Calculated properties

At the WC level, CrB-type MoB shows a density of states within about 0.2 eV of the Fermi level of 0.447 states/eV per atom and a mean Fermi velocity of 5.808 10⁵ m/s. According to PW91, beta-Cr2N [P-31m] (-0.75% biaxial strain in the (0001) plane) has a density of states within about 0.2 eV of the Fermi level of 1.048 states/eV per atom. According to r2SCAN+D3(BJ), Cd2AgAu [No. 225] has a density of states within about 0.2 eV of the Fermi level of 0.236 states/eV per atom, a mean Fermi velocity of 15.20 10⁵ m/s, a shear modulus (Hill average) of 20.01 GPa, a Young's modulus (Hill average) of 56.55 GPa, an elastic constant C11 of 111.1 GPa and an elastic constant C12 of 106.6 GPa. At the PBE level, AuIn2Sb3 [No. 164] shows a density of states within about 0.2 eV of the Fermi level of 0.561 states/eV per atom. At the rSCAN level, HgB2CGe [No. 31] shows a density of states within about 0.2 eV of the Fermi level of 0.175 states/eV per atom. According to LAK, CuNiCo [No. 107] has a density of states within about 0.2 eV of the Fermi level of 0.665 states/eV per atom, a mean Fermi velocity of 3.793 10⁵ m/s, a spin polarisation near the Fermi level of -60.90 % and a largest spin moment on one atom of 2.065 μB. According to PBE, PdFeAs [No. 189] (remark: not the ground state) has a density of states within about 0.2 eV of the Fermi level of 1.130 states/eV per atom, a spin polarisation near the Fermi level of -60.43 % and a largest spin moment on one atom of 2.657 μB. At the PBE level, SnSi4Ge5 [No. 160] shows a density of states within about 0.2 eV of the Fermi level of 0.064 states/eV per atom. At the LAK level, Ru3LaSi2 [No. 191] (-2.4% biaxial strain in the (0001) plane, other dimensions held) shows a density of states within about 0.2 eV of the Fermi level of 0.780 states/eV per atom. At the LDA+U level, NiSiH6 [P4/mmm] shows a density of states within about 0.2 eV of the Fermi level of 0.136 states/eV per atom. At the r2SCAN level, Pd2IrTiSi4 [No. 6] shows a density of states within about 0.2 eV of the Fermi level of 0.248 states/eV per atom. At the PBE level, NaCeO2 [I41/amd] shows a density of states within about 0.2 eV of the Fermi level of 0.785 states/eV per atom, a spin polarisation near the Fermi level of 97.54 % and a largest spin moment on one atom of 0.933 μB. Experimentally, NaCeO2 (I41/amd) has an ordered moment of 0.57 μB (for Ce, 1.5 K, neutron powder diffraction). According to rev-vdW-DF2, Zr2CSn MAX phase (-0.8% uniaxial strain along [11-20]) has a density of states within about 0.2 eV of the Fermi level of 0.400 states/eV per atom. According to r2SCAN, Au2Cu2InSn [I4mm] has a density of states within about 0.2 eV of the Fermi level of 0.289 states/eV per atom. According to revTPSS, Ru2SrBaO6 [No. 38] (-1.2% biaxial strain in the (001) plane) has a density of states within about 0.2 eV of the Fermi level of 0.605 states/eV per atom. At the MS2 level, TiNbCAl [No. 160] shows a density of states within about 0.2 eV of the Fermi level of 0.286 states/eV per atom and a mean Fermi velocity of 3.441 10⁵ m/s.